Computed values

Crystal	Symmetry	System	Functional	Result	experimental value
hexagonal Sc2Ni3Si	P63/mmc	-	DFT-r2SCAN	net magnetic moment μ 0.00 Bohr magnetons per atom	-
tetragonal Ti7AgAl24	P4/mmm	compare: mixture	LDA against the same mixture relaxed again	LDA energy relative to the mixture of competing phases 23 meV/atom	-
orthorhombic Sc2PtSi3	Fmmm	-	r²SCAN, Reuss's bound at 300 K	r2SCAN-calculated K_Reuss at 300 K 107.2 GPa	-
monoclinic Sc2Ta2C3	C2/m	-	DFT-r2SCAN	volume per atom 13.5 Å^3/atom	-
orthorhombic MgInCrS4	Imma	neutral In vacancy defect (Vac_In)	DFT-r2SCAN	vacancy-induced change in total magnetic moment 0.57 μ_B	-
triclinic Fe7Co4Ga	P-1	-	DFT-r2SCAN	formation energy per atom -0.14 eV atom⁻¹	-
CaCu5	P6/mmm	(10-10) surface	the study of adsorption in HSE06 (starting from r²SCAN's structures)	HSE06 ΔE_ads(H) -0.654 eV	-
monoclinic Ta2CoSi2	C2/m	Cu as a dilute alloying solute	DFT-r2SCAN	dilute heat of solution of Cu -0.02 eV; solution energy of Cu at the solubility limit 0.17 eV; change in supercell volume due to one Cu atom 1.5 Å3; enthalpy of solution at saturation relative to that from the pure element 0.19 eV	-
hexagonal Sc10In3Te3	P-62m	-	DFT-PBEsol	formation energy per atom -0.71 eV atom⁻¹	-
alpha-PbO	P4/nmm	-	DFT-HSE06	calculated direct band gap 3.21 eV; calculated SOC-corrected band gap 1.91 eV	smallest direct gap = 2.84 eV (300 K, optical absorption), band gap = 1.9 eV (tetragonal, indirect)
monoclinic Cu2ZnSiTe2Se2	C2	-	DD-r²SCANH with spin-orbit coupling	offset of the lowest direct gap above the band gap computed with DD-r²SCANH 0.00 eV	-
monoclinic Cu2HgSnSeS3	Cm	-	HSE06+D3	formation energy per atom -0.39 eV atom⁻¹	-
monoclinic Sc3AsTe2	C2/m	-	DFT-r2SCAN	net magnetic moment μ 0.00 Bohr magnetons per atom	-
orthorhombic KP	P212121	-	r²SCAN+rVV10	mass density 2.14 g/cm³; decomposition energy (negative if stable) -10 meV/atom; atomization energy per atom 2.81 eV atom⁻¹	-
1T-VS2	-	-	r²SCAN+rVV10	elongation of the Wulff shape 1; equilibrium crystal shape (ECS) flatness 2.18; area fraction of the dominant facet family in the Wulff shape 40 %; ⟨γ⟩_Wulff 0.35 J/m^2; E_form (5 nm NP) -0.983 eV atom⁻¹; equilibrium crystal shape (ECS) sphericity Ψ 0.85	-
monoclinic BaZn(SeO3)2	P21/c	-	DFT-r2SCAN	K_0 31 GPa	-
tetragonal YCu4Al2	I4/mmm	-	DFT-r2SCAN	formation energy per atom -0.37 eV atom⁻¹	-
rhombohedral ZnGaSbTe	R3m	(11-20) surface plane	r²SCAN+rVV10	surface energy per unit area 0.57 J/m^2	-
Ti3ZnN	Cmcm	(010) surface, slab: large	RPBE	*CO adsorption energy ΔE from RPBE -3.009 eV	-
YZr3Ir2	Pmc21	-	DFT-r2SCAN	K_0 123 GPa	-
tetragonal SrGa4	I4/mmm	-	DFT-r2SCAN	mass density 5.81 g/cm³; decomposition energy (negative if stable) -52 meV/atom; atomization energy per atom 3.11 eV atom⁻¹; electronic DOS g(E_F) 0.19 per eV per atom	-
full-Heusler Co2TiGe	-	(1 1 0) surface plane	RPBE	RPBE-calculated nitrogen adsorption energy ΔE_N* -1.38 eV	-
Ru5Rh7	Amm2	-	r²SCAN+rVV10	net magnetic moment μ 0.00 Bohr magnetons per atom	-
hexagonal Nd2Ni12P7	P-6	-	DFT-r2SCAN	mass density 7.61 g/cm³; decomposition energy (negative if stable) 24 meV/atom; electronic DOS g(E_F) 0.45 per eV per atom	-